MACE-MPA-0 (machine-learned potential) run on TiAlRu (space group Pmmm, No. 47), 1 + 1 superlattice finished: volume = 14.6 Å³ per atom
r2SCAN run on SmInTe2 (space group R-3m, No. 166) finished: volume = 34.4 Å³ per atom
MACE-MPA-0 (machine-learned potential) run on Ti4Ag (space group I4/mmm, No. 139) finished: volume = 17.4 Å³ per atom
MACE-MPA-0 (machine-learned potential) run on Co3Ru3Al5Ge (space group Cmm2, No. 35), 1 + 1 superlattice finished: volume = 12.7 Å³ per atom
r2SCAN run on SnAu (space group P6/mmm, No. 191), 4 + 4 superlattice finished: volume = 23.1 Å³ per atom [measured: SnAu (P63/mmc): volume 22.35 Å³/atom (diffraction)]
PBEsol run on NbWB4 (space group R-3m, No. 166), 2 + 2 superlattice finished: volume = 9.4 Å³ per atom
r2SCAN run on LaPtCu2 (space group R3m, No. 160) finished: volume = 19.5 Å³ per atom
PBEsol run on BaMgPb (space group Pnma, No. 62) finished: volume = 32.3 Å³ per atom
SevenNet-l3i5 (machine-learned potential) run on MgZnPd6Cu4 (space group P-3m1, No. 164), 1 + 1 superlattice finished: volume = 14.2 Å³ per atom
HSE06 run on BaPbTi2S6 (space group P4/mmm, No. 123), 1 + 1 superlattice finished: volume = 21.7 Å³ per atom
SevenNet-l3i5 (machine-learned potential) run on PtAuNiGa (space group P4/mmm, No. 123), 2 + 2 superlattice finished: volume = 15.1 Å³ per atom
PBEsol run on Pt6AgAu (space group P4/mmm, No. 123), 3 + 3 superlattice finished: volume = 15.4 Å³ per atom
PET-OMat-S (machine-learned potential) run on BaCaCu2AsSb (space group Pmm2, No. 25), 2 + 2 superlattice finished: volume = 25.1 Å³ per atom
PBEsol+D3(BJ) run on 2H-SiC (space group P6_3mc, No. 186) finished: volume = 10.3 Å³ per atom [measured: volume 10.34 Å³/atom (diffraction)]
PET-OMat-S (machine-learned potential) run on FeCoNi2 (space group P4/mmm, No. 123) finished: volume = 11.0 Å³ per atom
r2SCAN run on TaMoRu2Si2 (space group Pmm2, No. 25), 2 + 2 superlattice finished: volume = 14.3 Å³ per atom
PBEsol run on SrRhNiBiSb (space group Pma2, No. 28), 2 + 2 superlattice finished: volume = 21.7 Å³ per atom
r2SCAN run on BaLaNO (space group R3m, No. 160) finished: volume = 19.9 Å³ per atom
Stillinger-Weber (force field) run on Cd2Hg2SeTe3 (space group P3m1, No. 156), 4 + 4 superlattice finished: volume = 32.3 Å³ per atom
MACE-MPA-0 (machine-learned potential) run on Cu2AuGaS4 (space group I-42m, No. 121) finished: volume = 19.8 Å³ per atom
WC run on RbAlBiH (space group R3m, No. 160) finished: volume = 28.4 Å³ per atom
r2SCAN run on Hf2NiCu3Al2 (space group P3m1, No. 156) finished: volume = 14.7 Å³ per atom
r2SCAN run on NaLaNiCuAs2 (space group P-6m2, No. 187), 2 + 2 superlattice finished: volume = 20.3 Å³ per atom
PET-OMat-S (machine-learned potential) run on MnFe3PdNi (space group Pm, No. 6) finished: volume = 12.1 Å³ per atom